Task: estimate the LDA result for boron incorporated on the carbon sublattice (B<sub>C</sub>) in Ti<sub>2</sub>CN (R-3m) (substituted fraction x = 1/7).
Answer: energy of substitution 0.99 eV

Q: What does LDA give for a neutral hafnium-on-silicon antisite (Hf<sub>Si</sub>) (site 2 of 2) in ZrHfSi<sub>2</sub>O<sub>8</sub> (I-4m2) (periodic cell with 36 atoms)?
A: The mean radial shift ⟨Δr⟩ of the defect's first neighbours (negative if inward) is 0.198 angstrom and the maximum host-atom displacement Δr<sub>max</sub> is 0.582 angstrom.

Task: estimate the HSE06@PBE result for a (001)-oriented surface of KNa<sub>2</sub>AuO<sub>2</sub> (potassium sodium gold oxide) (Pnnm) (5.9 Å thick film).
Answer: IP 4.37 eV

Task: estimate the PBE result for a sheet of Sc<sub>3</sub>Sb<sub>3</sub>SeS<sub>2</sub>Te<sub>6</sub> (remark: doubtful).
Answer: IP 3.48 eV

Task: estimate the PBEsol result for a (001)-oriented surface of tin disulfide (Fd-3m) (7.8 Å thick film).
Answer: ⟨d<sub>NN</sub>⟩ 2.512 angstrom, slab thickness between the outermost nuclei 5.642 angstrom and shortest interatomic contact 2.463 angstrom

Task: estimate the PBEsol result for a (100)-oriented surface of ZrCuSi<sub>2</sub> (zirconium copper silicide) (P4/nmm) (7.4 Å thick film).
Answer: workfunction 4.39 eV

Q: What does r2SCAN give for VCoSi (vanadium cobalt silicide) (F-43m)?
A: The theoretical smallest direct gap is 1.362 eV.

Q: What does revPBE give for a (11-20)-oriented surface of Zn<sub>2</sub>PI (R3m) (4.0 Å thick film)?
A: The IP is 5.69 eV.

Task: estimate the PBE+D3(BJ) result for TiVSe2Te2 (Pm).
Answer: mean density of states in a window of roughly ±0.2 eV centred on E<sub>F</sub> 0.552 states/eV per atom, spin polarisation in the vicinity of the Fermi level 40.87 % and maximum spin magnetic moment on a single atom 1.205 μB

Q: What does SevenNet-0 (machine-learned potential) give for a (001)-oriented surface of TaNb<sub>2</sub>C<sub>3</sub> (tantalum niobium carbide) (Immm) (19.0 Å thick film)?
A: The surface energy is 2.75 J/m^2.

Q: What does PET-OMAD-S (machine-learned potential) give for boron incorporated on the silicon sublattice (B<sub>Si</sub>) (site 5 of 11) in PbSi<sub>11</sub> (lead silicide) (P3m1) (substituted fraction x = 1/44)?
A: The energy of substitution is 0.49 eV.

Q: What does PBEsol give for a neutral silicon monovacancy (V<sub>Si</sub>) in ordered Ge<sub>1.5</sub>Si<sub>1.5</sub>N<sub>4</sub> (R-3m) (periodic cell with 28 atoms) (remark: doubtful)?
A: The total spin magnetic moment of the cell is 0.001 μB and the maximum spin magnetic moment on a single atom is 0.000 μB.

Task: estimate the PBEsol+D3 result for a sheet of ordered In<sub>0.5</sub>Ga<sub>0.5</sub>Se (Cm) (3L).
Answer: cleavage energy 0.65 J/m^2

Q: What does PBEsol give for a neutral Cu interstitial in GeSi3O8 (C2) (24-atom cell, from the pure elements)?
A: The defect formation enthalpy ΔH<sub>f</sub> is 3.11 eV.

Task: estimate the WC result for a neutral copper-on-aluminum antisite (Cu<sub>Al</sub>) in intermetallic Ti<sub>2</sub>CuAl (Pmmm) (periodic cell with 32 atoms).
Answer: mean density of states in a window of roughly ±0.4 eV centred on E<sub>F</sub> 0.974 states/eV per atom

Task: estimate the vdW-DF-C09 result for Hf<sub>2</sub>GeN<sub>4</sub> (Imma) (remark: doubtful: it includes the strain energy of another functional's geometry).
Answer: enthalpy of mixing ΔH<sub>mix</sub> from the Fd-3m end members Ge<sub>3</sub>N<sub>4</sub> and Hf<sub>3</sub>N<sub>4</sub> 150.0 meV/atom

Q: What does PBE+D3(BJ) give for a (11-20)-oriented surface of IGZO (R3m) (8.3 Å thick film)?
A: The IP is 6.10 eV.

Task: estimate the vdW-DF-C09 result for a sheet of rhombohedral germanium selenide (2L) (remark: doubtful).
Answer: electron affinity (EA) 4.50 eV
As measured, GeSe (Pnma) has an electron affinity of 4.27 eV (ionisation energy less the band gap).

Q: What does PBEsol give for a (100)-oriented surface of ordered Hf<sub>0.5</sub>Zr<sub>0.5</sub>Se<sub>2</sub> (I-4m2) (5.3 Å thick film)?
A: The theoretical band gap is 0.79 eV.

Q: What does SevenNet-0+D3(BJ) (machine-learned potential) give for NaMo<sub>3</sub>S<sub>3</sub> (sodium molybdenum sulfide) (P6<sub>3</sub>/m)?
A: The bulk modulus is 47 GPa.

Task: estimate the mBJ result for the neutral phosphorus self-interstitial (P<sub>i</sub>) in ordered Al<sub>0.25</sub>In<sub>0.75</sub>P (P-43m) (periodic cell with 32 atoms).
Answer: total spin magnetic moment of the cell 1 μB and maximum spin magnetic moment on a single atom 0.281 μB

Q: What does rev-vdW-DF2 give for a sheet of rhombohedral chromium(III) chloride (R-3) (1L nanosheet)?
A: The IP is 6.77 eV.

Task: estimate the PBE result for Bi<sub>4</sub>PO<sub>4</sub>Cl (C2/m).
Answer: V/N 19.5 A^3/atom

Task: estimate the PBEsol result for a (11-20)-oriented surface of TaSnS<sub>2</sub> (tantalum tin sulfide) (P6<sub>3</sub>/mmc) (6.6 Å thick film).
Answer: mean density of states in a window of roughly ±0.2 eV centred on E<sub>F</sub> 0.281 states/eV per atom